Simulation summary

Compound; Symmetry; experimental value; Method; Remark; Theoretical band gap [eV]
hexagonal Sr3IrN3; P63/m; -; r²SCAN; -; 0.00
YSb3S6; P21/m; -; r²SCAN; -; 1.25
orthorhombic CaAgAsO4; Cmcm; -; HSE; -; 3.12
rhombohedral LaSiTe3; R-3; -; HSE; -; 1.66
trigonal Cd5Te4Se; P3m1; Cd5Te4Se (alloy, F-43m): band gap 1.43 eV (photoluminescence); HSE; -; 1.17
KF; Fm-3m; band gap 10.7 eV (rocksalt); HSE; -; 8.26
β-As2Te3; R-3m; As2Te3 (C2/m): band gap 1.0 eV (298 K); HSE; -; 0.53
cubic AcSb; Fm-3m; -; r²SCAN; without spin-orbit coupling; 0.10
rhombohedral La2MgGeO6; R-3; -; HSE; -; 6.00
cubic Sc6Ga2N; Fm-3m; -; r²SCAN; -; 0.00
tetragonal Ba2Sr2Bi2O; I4/mmm; -; HSE; -; 0.97
Mn3Ir5; Cmmm; -; r²SCAN; -; 0.00